Simulation summary

Calculations on Au2InU (space group Fm-3m) with the Hubbard-I limit (on PBEsol, with multiplets scaled as the lanthanides' are) yield a valence of the f ion in the Hubbard-I limit of 3 and an energy to transfer an electron from the valence band to the f shell (Hubbard-I) of 4.0 eV.

With the Hubbard-I limit (on PBEsol, with multiplets scaled to measurement), we obtain for YbHCl (space group P4/nmm) a valence of the f ion in the Hubbard-I limit of 2.

With the Hubbard-I limit (on PBEsol, with multiplets scaled to measurement), we obtain for O2Pr2Te (space group I4/mmm) a valence of the f ion in the Hubbard-I limit of 3 and an energy to transfer an electron from the valence band to the f shell (Hubbard-I) of 4.8 eV.

With the Hubbard-I limit (on PBEsol, with multiplets scaled to measurement), we obtain for As2Cu4Eu (space group R-3m) a valence of the f ion in the Hubbard-I limit of 2.

Calculations on CeNiSi (space group I41md) with the Hubbard-I limit (on PBEsol, with multiplets scaled to measurement) yield a valence of the f ion in the Hubbard-I limit of 3 and an energy to transfer an electron from the valence band to the f shell (Hubbard-I) of 4.4 eV.

With the Hubbard-I limit (on PBEsol, with multiplets scaled to measurement), we obtain for BCCeNi (space group P4/nmm) a valence of the f ion in the Hubbard-I limit of 3 and an energy to transfer an electron from the valence band to the f shell (Hubbard-I) of 5.5 eV.

With the Hubbard-I limit (on PBEsol, with multiplets scaled as the lanthanides' are), we obtain for Al8Cu4Np (space group I4/mmm) a valence of the f ion in the Hubbard-I limit of 3 and an energy to transfer an electron from the valence band to the f shell (Hubbard-I) of 3.1 eV.

With the Hubbard-I limit (on PBEsol, with multiplets scaled to measurement), we obtain for EuF3 (space group P63/mmc) a valence of the f ion in the Hubbard-I limit of 3 and an energy to transfer an electron from the valence band to the f shell (Hubbard-I) of 4.7 eV.